DFT results

When K2SnCl6 (Fm-3m) is measured, the volume is 27.64 Å³/atom (diffraction). Within PBE, cubic K2SnCl6 (Fm-3m) is found to have a volume of 29.8 Å³/atom.
Y2NP (R-3m) (uniaxially strained by -1.6% along [1-100]) was studied in PBEsol, where its volume equals 17.7 Å³/atom.
Ho2NiB10 (Pbam) was studied in PBE, where its volume equals 9.7 Å³/atom.
Ba4PbTi5O15 (P4/mmm) (uniaxially strained by -0.5% along [110]) was studied in MACE-MPA-0 (machine-learned potential), where its volume equals 13.0 Å³/atom.
Na3AgNiO3 (Cc) was studied in PBE+U, where its volume equals 15.4 Å³/atom.
Within PBEsol, PbGe2SeTe2 (P3m1) is found to have a volume of 26.9 Å³/atom.
Within PBEsol, Na3Y3Se5S (Cm) (at 1 GPa) is found to have a volume of 23.9 Å³/atom.
Within LDA, In3GaO6 (R3) is found to have a volume of 11.7 Å³/atom.